crystal & space group & case & functional & result & experiment \\
\hline
B11 AgTi & P4/nmm, no. 129 & - & PET-OMat-S (machine-learned potential) & mean atomic volume 17.5 A^3/atom & AgTi (P4/mmm): volume 17.17 Å³/atom (diffraction) \\
tetragonal Co3Mn3N2Ni2 & P-4m2, no. 115 & - & DFT-PBEsol & mean atomic volume 10.0 A^3/atom & - \\
hexagonal NiTe & P6_3/mmc, no. 194 & constrained to the CrTe lattice & PET-OMat-S (machine-learned potential) & min. optical phonon freq. at Γ (imag. as negative) -40.41 cm^-1 & - \\
trigonal HfSSe & P3m1, no. 156 & -3% equibiaxial strain in (0001) & PBE+D3(BJ) & min. optical phonon freq. at Γ (imag. as negative) 107.5 cm^-1 & - \\